First-principles data

According to DFT-PBEsol, Ca2Cu2ZnO2S2 [I4/mmm] (+3% biaxial strain in the (100) plane) has a calculated band gap of 0.6 eV.

According to DFT-r2SCAN, NiCo2Hf3Si3 [P3m1] has a calculated band gap of 0.0 eV.

At the WC level, Mo5Mn4V [P4/mmm] shows a calculated band gap of 0.0 eV.

At the r2SCANh level, 4H-SiC shows a calculated band gap of 3.2 eV. In the lab, it shows a band gap of 3.3 eV (4H, indirect).

According to optB86b-vdW, PbCs2F2I4 [I4/mmm] has a calculated band gap of 0.5 eV.

According to HSE03, TiSTe [P3m1] (+3.6% biaxial strain in (0001), no Poisson relaxation) (remark: doubtful: the gap is so narrow that the bands may be crossed or inverted) has a calculated band gap of 0.1 eV.

According to HSE06+D3, SiF4 [C2/c] has a calculated band gap of 10.3 eV.

At the r2SCANh level, elpasolite TbNaCs2Cl6 shows a calculated band gap of 4.0 eV. Experiment gives TbNaCs2Cl6 (Fm-3m) an optical gap of 5.08 eV (nanostructure, UV-vis absorption).

At the DFT-r2SCAN level, PtSnO4 [P2/m] shows a calculated band gap of 0.4 eV.

According to DFT-r2SCAN, ZnY2Si [P4/mmm] has a calculated band gap of 0.0 eV.

According to HSE06+D3(BJ), HfTi4S10 [P-3m1] (-1.5% biaxial strain in the (0001) plane) has a calculated band gap of 0.7 eV.

At the DFT-PBEsol level, AlZnCoBa [R3m] (biaxial ε∥ = +4.5%, (11-20) plane) shows a calculated band gap of 0.0 eV.

According to SCAN+rVV10, In3NaSb2Te2 [P-4m2] has a calculated band gap of 0.3 eV.

According to HSE12, PdFeSb [P4/nmm] (parallel (FM) spin order) has a calculated band gap of 0.0 eV.

According to WC, ordered PbS0.25Te0.75 [P4/mmm] has a calculated band gap of 0.2 eV.

At the PBEsol+DMFT level, NbZrCN [Pmma] (biaxial ε∥ = -0.5%, (001) plane) shows a calculated band gap of 0.0 eV.

At the DFT-HSE06 level, fluorite-type Sn2Pt (biaxial ε∥ = +1.5%, (111) plane) shows a calculated band gap of 0.0 eV.

At the DFT-HSE06 level, CoY [Cmcm] (-3% axial strain along [100] at fixed cross-section) shows a calculated band gap of 0.0 eV.

At the DFT-HSE06 level, Al4Ga3InAs8 [C2] (at p = 1.5 GPa) shows a calculated band gap of 1.7 eV.

At the DFT-HSE06 level, RuLaGeSi [P21/m] shows a calculated band gap of 0.0 eV.

According to DFT-HSE06, Sn6Cu4AuCo [P-3m1] (at p = 20 GPa) has a calculated band gap of 0.0 eV.

At the DFT-HSE06 level, MgC2 [C2/m] shows a calculated band gap of 3.6 eV.

According to DFT-HSE06, MoV2O8 [Cmm2] (uniaxial strain ε = +1.5% along [100]) has a calculated band gap of 2.0 eV.

At the vdW-DF2 level, Sc2Te3 [Fddd] (biaxial ε∥ = +1.5%, (100) plane) shows a calculated band gap of 0.3 eV.

At the DFT-HSE06 level, AuIr3Y4 [P4/mmm] (at p = 6 GPa) shows a calculated band gap of 0.0 eV.

At the B1WC level, InB2N3 [P63/m] shows a calculated band gap of 3.1 eV.

According to SCAN, KCsO8BrCl [R3m] has a calculated band gap of 4.2 eV.

According to DFT-HSE06, ordered CdSe0.4Te0.6 [Immm] has a calculated band gap of 0.0 eV. Measurements on CdSe0.4Te0.6 (alloy) find a band gap of 1.32 eV (minimum of gap versus composition).

According to DFT-HSE06, FeSr2BaO5 [Immm] (spin-unpolarized) has a calculated band gap of 0.0 eV.

According to optPBE-vdW, Fe2UGe2 [I4/mmm] (uniaxial strain ε = +1% along [001]) has a calculated band gap of 0.0 eV. As measured, unstrained Fe2UGe2 (ThCr2Si2 type, I4/mmm) has a band gap of 0 eV (a metal, no gap).

At the DFT-r2SCAN level, In5GaP3Sb3 [P3m1] (on the lattice of In5GaAs3Sb3) shows a calculated band gap of 0.0 eV.

At the r2SCAN+rVV10 level, C4Cl3CoO4Ge [R3] (at p = 1.5 GPa) shows a calculated band gap of 3.3 eV.